Formula, Symmetry, Functional, Remark, Result, experiment
BaNi2Ga2, No. 139, PET-OMat-S (machine-learned potential), -, isotropic shear modulus μ (Hill approximation) 18.71 GPa; Young's modulus E in the Hill approximation 49.45 GPa; elastic constant C11 91.37 GPa; elastic constant C12 30.41 GPa; elastic constant C13 33.11 GPa; elastic constant C33 52.73 GPa, -
Cs2NbSeCl5, No. 107, GAM, -, isotropic shear modulus μ (Hill approximation) 4.17 GPa; Young's modulus E in the Hill approximation 11.17 GPa; elastic constant C11 18.73 GPa; elastic constant C12 7.77 GPa; elastic constant C13 9.33 GPa, -
Ti2TaVO8, Imm2, MACE-MPA-0 (machine-learned potential), -, isotropic shear modulus μ (Hill approximation) 83.51 GPa; Young's modulus E in the Hill approximation 219.2 GPa; ν_VRH 0.313; longitudinal wave velocity of the polycrystalline aggregate 7.361 km s⁻¹; polycrystalline shear wave velocity 3.842 km s⁻¹; Debye temperature (elastic) 572.9 K, -
CaPt2AlGe, No. 129, PET-OMat-S (machine-learned potential), -, isotropic shear modulus μ (Hill approximation) 28.09 GPa; Young's modulus E in the Hill approximation 77.36 GPa; elastic constant C11 127.0 GPa; elastic constant C12 76.01 GPa; elastic constant C13 99.64 GPa; elastic constant C33 173.4 GPa, -
Pd2Cu5, No. 12, EAM (force field), -, isotropic shear modulus μ (Hill approximation) 30.31 GPa; Young's modulus E in the Hill approximation 84.25 GPa; highest Gamma-point phonon wavenumber of the calculated cell 230.6 cm^-1; ν_VRH 0.390; longitudinal wave velocity of the polycrystalline aggregate 4.131 km s⁻¹; polycrystalline shear wave velocity 1.756 km s⁻¹, -
Ba2Cu2Cd2S5, No. 12, MACE-MPA-0 (machine-learned potential), -, isotropic shear modulus μ (Hill approximation) 15.76 GPa; Young's modulus E in the Hill approximation 41.43 GPa; ν_VRH 0.314; longitudinal wave velocity of the polycrystalline aggregate 3.443 km s⁻¹; polycrystalline shear wave velocity 1.793 km s⁻¹; Debye temperature (elastic) 206.4 K, -
MnFeCo6Ni6, No. 174, SevenNet-0 (machine-learned potential), -, isotropic shear modulus μ (Hill approximation) 68.25 GPa; Young's modulus E in the Hill approximation 178.7 GPa; highest Gamma-point phonon wavenumber of the calculated cell 316.4 cm^-1; ΔH_mix relative to FeCo3Ni3 (P63/m) and MnCo3Ni3 (P63/m) 13.06 meV per atom; ν_VRH 0.309; longitudinal wave velocity of the polycrystalline aggregate 5.285 km s⁻¹, -
Zr6AuAg, I4/mmm, PET-OMat-S (machine-learned potential), -, isotropic shear modulus μ (Hill approximation) 39.54 GPa; Young's modulus E in the Hill approximation 104.8 GPa; elastic constant C11 136.1 GPa; elastic constant C12 69.49 GPa; elastic constant C13 93.16 GPa; elastic constant C33 119.0 GPa, -
Rh2NiPtGe2, No. 115, PET-OMat-S (machine-learned potential), -, isotropic shear modulus μ (Hill approximation) 59.54 GPa; Young's modulus E in the Hill approximation 160.1 GPa; ΔH_mix relative to RhPtGe (F-43m) and RhNiGe (F-43m) 10.00 meV per atom; ν_VRH 0.344; longitudinal wave velocity of the polycrystalline aggregate 4.832 km s⁻¹; polycrystalline shear wave velocity 2.354 km s⁻¹, -
ZrTiMo2C4, No. 12, PET-OMat-S (machine-learned potential), -, isotropic shear modulus μ (Hill approximation) 176.6 GPa; Young's modulus E in the Hill approximation 435.4 GPa; ν_VRH 0.233; longitudinal wave velocity of the polycrystalline aggregate 8.400 km s⁻¹; polycrystalline shear wave velocity 4.955 km s⁻¹; Debye temperature (elastic) 736.3 K, -
TaPd3, No. 11, PET-MAD-S 1.6 (machine-learned potential), -, isotropic shear modulus μ (Hill approximation) 79.36 GPa; Young's modulus E in the Hill approximation 209.7 GPa; ν_VRH 0.321; longitudinal wave velocity of the polycrystalline aggregate 4.697 km s⁻¹; polycrystalline shear wave velocity 2.411 km s⁻¹; Debye temperature (elastic) 324.5 K, -
YRhZn4, No. 216, PET-OMat-S (machine-learned potential), -, isotropic shear modulus μ (Hill approximation) 49.92 GPa; Young's modulus E in the Hill approximation 129.6 GPa; elastic constant C11 173.1 GPa; elastic constant C12 73.62 GPa; elastic constant C44 50.04 GPa; ν_VRH 0.298, -
TiMnGaC, P63mc, r²SCAN, doubtful, isotropic shear modulus μ (Hill approximation) 93.20 GPa; Young's modulus E in the Hill approximation 217.8 GPa; elastic constant C11 192.1 GPa; elastic constant C12 22.85 GPa; elastic constant C13 81.77 GPa; elastic constant C33 274.9 GPa, -
Ni3In, No. 139, PET-OMat-S (machine-learned potential), -, isotropic shear modulus μ (Hill approximation) 52.53 GPa; Young's modulus E in the Hill approximation 141.7 GPa; elastic constant C11 204.8 GPa; elastic constant C12 119.9 GPa; elastic constant C13 141.8 GPa; elastic constant C33 187.3 GPa, -
Mg6Zn2Se5STe2, No. 42, SevenNet-0 (machine-learned potential), -, isotropic shear modulus μ (Hill approximation) 16.44 GPa; Young's modulus E in the Hill approximation 43.96 GPa; highest Gamma-point phonon wavenumber of the calculated cell 309.9 cm^-1; ΔH_mix relative to Mg3ZnSe3Te (Pmm2) and Mg3ZnS3Te (Pmm2) -1.771 meV per atom; ν_VRH 0.337; longitudinal wave velocity of the polycrystalline aggregate 4.278 km s⁻¹, -
BaZrO3, I4/mcm, PBEsol, doubtful: two programs disagree under PBEsol, isotropic shear modulus μ (Hill approximation) 78.66 GPa; Young's modulus E in the Hill approximation 202.2 GPa; elastic constant C44 54.27 GPa; ν_VRH 0.285; longitudinal wave velocity of the polycrystalline aggregate 6.448 km s⁻¹; polycrystalline shear wave velocity 3.535 km s⁻¹, "BaZrO3 (Pm-3m): Young's modulus = 243 GPa, Poisson's ratio = 0.237 (polycrystal, 96% dense, 298 K); BaZrO3 (cubic perovskite, Pm-3m): shear modulus = 103 GPa"